Computed values

According to PBE+D3(BJ), 1T-HfSe2 (under uniaxial strain of +1.6% in the [11-20] direction) (remark: doubtful) has a one-third of the trace of the high-frequency dielectric tensor of 12.32. As measured, unstrained HfSe2 (P-3m1) has an electronic permittivity of 8.05 (in the basal plane, infrared reflectivity).
According to PBEsol, a sheet of Mo2SSe3 (uniaxial strain of +0.8% parallel to the shortest primitive vector) has an a-axis length of 3.262 angstrom, a b-axis lattice constant of 5.590 angstrom, an average nearest-neighbor distance ⟨dNN⟩ of 2.453 angstrom, a vertical distance between the top and bottom atoms of 3.374 angstrom, a smallest first-neighbour distance of molybdenum of 2.386 angstrom and a longest center-to-vertex distance in the Mo coordination polyhedron of 2.523 angstrom.
At the PBE level, In2GaP2As [No. 44] (ε_biax = +1.5% in the (001) plane) shows a cell volume per atom of 25.9 Å3/atom.
According to rVV10, MnBr2 [No. 12] (+1.6% biaxial strain in (001), no Poisson relaxation) (remark: doubtful) has a mh* (harmonic average over directions) of 1.458 m_e.
At the r2SCAN level, Ga3SbN4 [No. 8] shows a mean Sb-site bond distance (CN = 4) of 2.233 angstrom.
At the PBEsol level, L12 AuCu3 [No. 221] shows a cell volume per atom of 12.8 Å3/atom. Experimentally, AuCu3 (Pm-3m) has a volume of 13.08 Å³/atom (diffraction).
At the PBE level, delafossite CuInO2 [No. 166] (ε_biax = -1% in the (0001) plane) shows an E_strain of 2.160 meV/atom.
According to r2SCAN, SrCuP [P63/mmc] has a lowest optical phonon frequency at Γ (imaginary shown as negative) of 97.42 cm⁻¹.
At the PBE level, In3GaS4 [No. 97] (at p = 0.5 GPa) (remark: doubtful: the gap is so narrow that the bands may be inverted) shows an electron effective mass m* of 0.40 m_e.
At the PBE+D3 level, SiGe5Sb8 [No. 6] shows a D(E) averaged from about 0.4 eV below to about 0.4 eV above EF of 0.308 states/eV per atom.
According to r2SCAN, ZrMoSi4 [No. 3] (ε_biax = +0.8% in the (010) plane) has a D(E) averaged from about 0.4 eV below to about 0.4 eV above EF of 0.261 states/eV per atom, an E_strain of 2.143 meV/atom and a mean biaxial stress (tension positive) of 2.864 GPa.
At the PBE level, K3Cd2Cl7 [No. 139] (-2.25% biaxial strain in (100), no Poisson relaxation) shows an electron effective mass m* of 0.44 m_e.